rhombohedral ordered Sr0.5Ca1.5Sn0.5Si0.5 (space group R-3m) by DFT-HSE06 -> volume 35.0 Å³/atom
orthorhombic Fe5Co6Al (space group Immm) by DFT-r2SCAN -> volume 11.4 Å³/atom
Lu2CuGa3 (space group P3m1) by DFT-r2SCAN -> volume 18.5 Å³/atom
Ge2Sb4Te3 (space group P-3m1) by r²SCAN+D4 -> volume 28.7 Å³/atom
rhombohedral Sr6Cd2As2S5 (space group R-3m) by r²SCAN+rVV10 -> volume 26.7 Å³/atom
triclinic PbGe51 (space group P1) by r²SCANh -> volume 23.0 Å³/atom
monoclinic Tl2ThTe3 (space group P21/m) by r²SCAN+rVV10 -> volume 37.3 Å³/atom
monoclinic Ti2TaPtC2Bi (space group P2/m) by DFT-r2SCAN -> volume 14.9 Å³/atom
orthorhombic lanthanum orthotellurate (La2TeO6) (space group P212121) by DFT-r2SCAN -> volume 15.1 Å³/atom
LiNiCuZnSb2 (space group I212121) by r²SCAN+rVV10 -> volume 17.7 Å³/atom
Sn2TaF9 (space group P-3m1) by r²SCAN+rVV10 -> volume 17.0 Å³/atom
tetragonal copper iron sulfide (CuFeS2) (space group I-42d) by r²SCANh -> volume 18.2 Å³/atom; vs experiment: volume 18.22 Å³/atom (diffraction)
La2Ti2Sn2C (space group I4/mmm) by DFT-r2SCAN -> volume 23.2 Å³/atom
hexagonal Pt2SnGe2 (space group P63/mmc) by DFT-r2SCAN -> volume 18.9 Å³/atom
tetragonal NiRh3Pt2 (space group P4/mmm) by DFT-r2SCAN -> volume 13.8 Å³/atom
hexagonal Fe3AlTe2 (space group P63/mmc) by DFT-r2SCAN -> volume 20.7 Å³/atom
monoclinic Li47TcO24 (space group Pm) by DFT-r2SCAN -> volume 7.9 Å³/atom
monoclinic BeSc2GeS6 (space group P21/c) by DFT-r2SCAN -> volume 21.8 Å³/atom
Ca20Si8O33(CO3)3 (space group P1) by DFT-r2SCAN -> volume 13.3 Å³/atom
trigonal AgZr3Te6 (space group P-31m) by DFT-r2SCAN -> volume 30.0 Å³/atom
monoclinic NaTiSe4 (space group P21/c) by DFT-r2SCAN -> volume 24.9 Å³/atom; vs experiment: volume 23.86 Å³/atom (diffraction)
tetragonal aluminum tetraoxycarbide (Al4CO4) (space group I-4) by DFT-r2SCAN -> volume 11.7 Å³/atom; vs experiment: Al4CO4 (Cmc21): volume 12.46 Å³/atom (diffraction)
trigonal Tm2TeO6 (space group P321) by DFT-r2SCAN -> volume 13.1 Å³/atom
NaScTi6N8 (space group Fm-3m) by DFT-r2SCAN -> volume 9.8 Å³/atom